Task: estimate the GGA-PBEsol result for BN in P6̄m2, No. 187.
Answer: volume 5.8 Å³ per atom
Measurements on BN (F-43m) find a volume of 5.91 Å³/atom (diffraction).

Q: What does GGA-PBEsol give for a two-dimensional structure of ZrSnSe₄ (uniaxial ε = +1% along the shortest lattice translation)?
A: The density of states within about 0.2 eV of the Fermi level is 0.207 states/eV per atom, the energy relative to the unstrained cell is 0.568 meV/atom and the uniaxial stress, positive in tension is 0.415 N/m.

Task: estimate the rSCAN result for PtCu₂Al in R3m, No. 160.
Answer: density of states within about 0.2 eV of the Fermi level 0.232 states/eV per atom

Task: estimate the rSCAN result for B₄SbAs₃ in P4̄3m, No. 215.
Answer: calculated band gap 1.20 eV

Task: estimate the LDA result for K5AgS3 in P-62m.
Answer: calculated smallest direct gap 1.297 eV

Q: What does rVV10 give for MoSTe in R3m (+1% uniaxial strain along [1-100])?
A: The calculated smallest direct gap is 1.281 eV.

Task: estimate the GGA-PBE result for K2Mn2O3 in P21/c (-2.25% biaxial strain in the (100) plane, other dimensions held).
Answer: calculated band gap 0.00 eV

Task: estimate the PET-OMat-S (machine-learned potential) result for Fe₅CoNi₄ in P2/m, No. 10 (+1% equibiaxial strain in (001), other strain components zero).
Answer: energy relative to the unstrained cell 2.786 meV/atom and mean in-plane stress, positive in tension 3.849 GPa

Q: What does r2SCAN+D3(BJ)-ATM give for Zr₂Pd₃AlCl₂ in I4̄m2, No. 119 (at 1 GPa)?
A: The density of states within about 0.2 eV of the Fermi level is 0.466 states/eV per atom.

Q: What does WC give for MgZn₃O₄ in Pm, No. 6?
A: The calculated smallest direct gap is 1.162 eV.
Experimentally, Mg0.25Zn0.75O (alloy, wurtzite, P63mc) has a band gap of 3.8 eV (film, 300 K, optical absorption).

Q: What does r²SCAN give for In in I4/mmm, No. 139?
A: The volume is 26.3 Å³ per atom.
Experimentally, it has a volume of 26.02 Å³/atom (diffraction).

Task: estimate the GGA-PBEsol result for Ta3WMo3 in R3m (-1.5% biaxial strain in the (0001) plane).
Answer: volume 16.0 Å³ per atom

Q: What does HSE give for CdTa2O6 in P42/mnm?
A: The calculated band gap is 4.21 eV.

Task: estimate the LDA result for beta-Co.
Answer: density of states within about 0.2 eV of the Fermi level 1.176 states/eV per atom, mean Fermi velocity 3.650 10⁵ m/s, spin polarisation near the Fermi level -71.83 % and largest spin moment on one atom 1.638 μB
Experiment gives Co (cubic close-packed (fcc), nanocrystalline, Fm-3m) an ordered moment of 1.8 μB (film, 21.6 nm, for Co, 300 K, SQUID magnetometry).

Q: What does LDA give for Mo₂S₃Te in P6̄m2, No. 187 ((0001) plane strained biaxially by -1%)?
A: The volume is 18.4 Å³ per atom.

Task: estimate the SevenNet-0 (machine-learned potential) result for GdS in Fm-3m (+1.5% biaxial strain in the (11-20) plane).
Answer: volume 22.3 Å³ per atom